First-principles data

* ordered Sn0.75Ge0.25O2 [P2/m, #10]: rigid-ion Morse (force field) average volume per atom 11 A^3/atom
* Cu3Se4Ta [P-43m, #215]: PBEsol average volume per atom 22 A^3/atom
* orthorhombic perovskite KNbO3: PBE average volume per atom 13 A^3/atom [observed: volume = 12.94 Å³/atom (diffraction)]
* β-tin-type InSb [I-4m2]: PET-MAD-S 1.6 (machine-learned potential) average volume per atom 28 A^3/atom [observed: InSb (F-43m): volume = 33.98 Å³/atom (diffraction)]
* ordered Mg0.5Cd0.5F2 [Cmmm, #65]: PET-MAD-S 1.6 (machine-learned potential) average volume per atom 13 A^3/atom
* sulvanite-type Cu3S4Ta: r2SCAN average volume per atom 21 A^3/atom
* ordered MgSn0.5Si0.5N2 [I-4, #82]: MACE-MPA-0 (machine-learned potential) average volume per atom 13 A^3/atom
* ordered GaSb0.25As0.5P0.25 [P-42m, #111]: LAK average volume per atom 25 A^3/atom
* Al6PSb5 [Cm, #8]: PBE average volume per atom 28 A^3/atom
* SSeSn [P3m1, #156]: LDA average volume per atom 23 A^3/atom
* ZnCdIn4O8 [F-43m]: PBEsol average volume per atom 14 A^3/atom
* α-quartz GeO2 [P3121]: LDA average volume per atom 13 A^3/atom [observed: volume = 13.53 Å³/atom (diffraction)]
* Sr4Al2TaNbO12 [I4/mmm]: PBEsol average volume per atom 12 A^3/atom
* NiPtSb2Y2 [P-4m2, #115]: PBE average volume per atom 23 A^3/atom
* As2Ru2Sr [I4/mmm, #139]: MACE-MPA-0 (machine-learned potential) average volume per atom 20 A^3/atom
* Ba2TiSnO6 [Fm-3m]: rigid-ion Morse (force field) average volume per atom 13 A^3/atom
* MoWV2O8 [P1]: vdW-DF2 average volume per atom 11 A^3/atom
* Sr2PdZnSi6 [Cm]: PBE average volume per atom 19 A^3/atom
* CVW [Pmn2_1, #31]: PBE average volume per atom 12 A^3/atom
* ordered Ga0.8Al0.2As0.2P0.6Sb0.2 [Cm, #8]: SevenNet-l3i5 (machine-learned potential) average volume per atom 23 A^3/atom
* AlCrMnO6V [R3, #146]: PET-OMat-S (machine-learned potential) average volume per atom 10 A^3/atom
* cubic HfO2 [Fm-3m, #225]: PBEsol average volume per atom 11 A^3/atom [observed: volume = 11.15 Å³/atom (diffraction)]
* RuCo [P-3m1]: PBE average volume per atom 12 A^3/atom
* O5Ta2 [Cmmm, #65]: PBE average volume per atom 14 A^3/atom [observed: O5Ta2 (Pmmm): volume = 12.73 Å³/atom (diffraction)]
* Al2InN3 [Cm, #8]: PBEsol average volume per atom 12 A^3/atom
* Hf3Sb [P6_3/mmc, #194]: PBE average volume per atom 22 A^3/atom
* ordered Hf0.25Ti0.75O2 [Cmmm, #65]: PBE average volume per atom 11 A^3/atom
* NZr2 [P4_2/mnm, #136]: PBEsol average volume per atom 16 A^3/atom
* ordered Sr0.5Ca0.5F2 [P4/mmm, #123]: r2SCAN average volume per atom 15 A^3/atom
* AlO6Ti3 [R3, #146]: PBEsol average volume per atom 10 A^3/atom
* ordered BiSI0.25Cl0.75 [Pm, #6]: r²SCAN+D3(BJ) average volume per atom 27 A^3/atom
* InLu2O6Sb [R3, #146]: PBEsol average volume per atom 14 A^3/atom